Calculated properties

## Ag2ZnSiS4 [Pmn21], +2% biaxial strain in the (001) plane, other dimensions held
HSE06 results
calculated min. direct gap: 2.470 eV
experiment: unstrained Ag2ZnSiS4 (Pc): optical gap 3.28 eV (at an unstated temperature, by diffuse reflectance spectroscopy)

## gamma-GaSe [R3m]
SevenNet-l3i5+D3(BJ) (machine-learned potential) results
atomic volume: 24.5 Å^3/atom
experiment: GaSe (P63/mmc): volume 24.13 Å³/atom (diffraction)

## NbMoSeTe3 [P3m1, no. 156], -1.5% (0001) biaxial strain
r2SCAN+rVV10 results
remark: without LO-TO splitting
maximum zone-center phonon frequency (no LO-TO splitting): 291 cm-1

## SrGeBr6 [Fm-3m, no. 225]
BEEF-vdW results
Hill shear modulus: 5.35 GPa
Hill-averaged Young's modulus: 14.53 GPa
elastic modulus C11: 40.92 GPa
elastic modulus C12: 5.12 GPa
elastic modulus C44: 1.63 GPa

## WSeCl4 [P-1, no. 2]
HSE06+D3(BJ) results
remark: doubtful
reciprocal of the direction-averaged inverse hole effective mass: 1.884 m0

## Be4Te3Se [Amm2], +2% biaxial strain in the (010) plane
PET-MAD-S 1.6+D3(BJ) (machine-learned potential) results
remark: without LO-TO splitting
maximum zone-center phonon frequency (no LO-TO splitting): 510 cm-1

## Mo3Sn [P4/mmm, no. 123]
HSE06 results
compression modulus: 235 GPa

## Ge2N2O [Cmc2_1, no. 36]
HSE06 results
calculated band gap E_g: 4.43 eV

## Li2InCl3 [Immm, no. 71]
PET-MAD-S 1.6 (machine-learned potential) results
remark: without LO-TO splitting
maximum zone-center phonon frequency (no LO-TO splitting): 345 cm-1

## LiLa2CuO2S2 [P-4m2, no. 115], (100)-plane biaxial strain: +1.6%, cell clamped out of plane
PBEsol results
remark: without LO-TO splitting
maximum zone-center phonon frequency (no LO-TO splitting): 471 cm-1

## ordered Sn0.1Si0.5Ge0.4 [Imm2, no. 44]
WC results
remark: doubtful: it includes the strain energy of another functional's geometry
excess enthalpy over a mechanical mixture of Imm2 SnGe9 and Imm2 SnSi9: 29.80 meV/atom

## Nb3V2 [Fmmm, no. 69]
PBEsol results
calculated band gap E_g: 0.00 eV

## NiAu2Zn3 [P4/mmm, no. 123]
optB88-vdW results
DOS within ~0.2 eV of E_F: 0.353 states/eV per atom

## AlB4P3As2 [R3m], at 3 GPa
SG4 results
atomic volume: 13.5 Å^3/atom

## Sr2Mn2OTe2F2 [I4/mmm, no. 139], -1% [110] uniaxial strain
PBEsol+DMFT results
maximum long-time d-shell magnetic moment in the paramagnetic phase: 4.786 μ_B
largest unscreened (instantaneous) d-shell local moment: 4.809 μ_B

## delafossite AgAlO2 [R-3m, no. 166], P = 6 GPa
PET-OMAD-S (machine-learned potential) results
atomic volume: 10.6 Å^3/atom
experiment: AgAlO2 (P63/mmc) at ambient pressure: volume 11.09 Å³/atom (diffraction)

## ordered RhZn0.5Mg0.5 [P4/mmm, no. 123]
SCAN results
formation energy: -0.45 eV per atom

## YPt3P [P4mm, no. 99]
r2SCAN results
atomic volume: 17.3 Å^3/atom

## Ga4B3Sb7 [R3m, no. 160]
r2SCAN results
remark: without LO-TO splitting
maximum zone-center phonon frequency (no LO-TO splitting): 549 cm-1

## NaGaAsH [P3m1, no. 156]
PET-OMAD-S (machine-learned potential) results
remark: without LO-TO splitting
maximum zone-center phonon frequency (no LO-TO splitting): 1487 cm-1

## Zr2CrN [R-3m, no. 166]
r2SCAN+rVV10 results
formation energy: -0.77 eV per atom

## BSi2P [I-42d, no. 122]
PET-OMAD-S (machine-learned potential) results
lowest ω_opt(Γ) (< 0 if imaginary): 196.4 cm-1
average κ_L at 300 K: 116.7 W/m·K
lattice thermal conductivity perpendicular to the c axis at 300 K: 117.7 W/m·K
κ_L along the c axis at 300 K: 114.8 W/m·K
κ_l,avg (300 K, no isotope scattering): 123.9 W/m·K

## Mg4Bi [P-3m1, no. 164]
r2SCAN results
formation energy: 0.03 eV per atom

## Co2ZrGe2 [I4/mmm, no. 139], +1.6% (110) biaxial strain
r2SCAN+rVV10 results
DOS within ~0.2 eV of E_F: 0.526 states/eV per atom
strain-induced change in total energy: 8.039 meV/atom
mean in-plane stress σ_∥ (positive = tensile): 5.463 GPa

## La2W4PbSiGe2C2 [I4mm, no. 107]
MACE-MPA-0 (machine-learned potential) results
compression modulus: 134 GPa

## Ba3Lu4O9 [R32, no. 155], +5.4% [11-20]/[1-100] shear strain
MS1 results
calculated band gap E_g: 3.62 eV
experiment: unstrained Ba3Lu4O9 (R3): band gap 5.64 eV (powder, diffuse reflectance)

## TiW2C2 [Immm, no. 71]
PBEsol results
atomic volume: 11.5 Å^3/atom

## RbPbSbBr6 [P312]
PET-MAD-S 1.6 (machine-learned potential) results
atomic volume: 41.0 Å^3/atom

## NaLiTa2S4 [P-3m1]
PBEsol results
reciprocal of the direction-averaged inverse hole effective mass: 0.610 m0
Hill shear modulus: 59.96 GPa
Hill-averaged Young's modulus: 147.0 GPa
elastic modulus C11: 200.1 GPa
elastic modulus C12: 52.32 GPa

## LiH [R3m, no. 160], -3% (0001) biaxial strain
BEEF-vdW results
strain-induced change in total energy: 5.955 meV/atom
mean in-plane stress σ_∥ (positive = tensile): -3.737 GPa

## BaGeF6 [R-3m, no. 166]
r2SCANh results
calculated band gap E_g: 8.11 eV

## half-Heusler NbIrSn, +0.8% (001) biaxial strain
SCAN results
calculated min. direct gap: 1.351 eV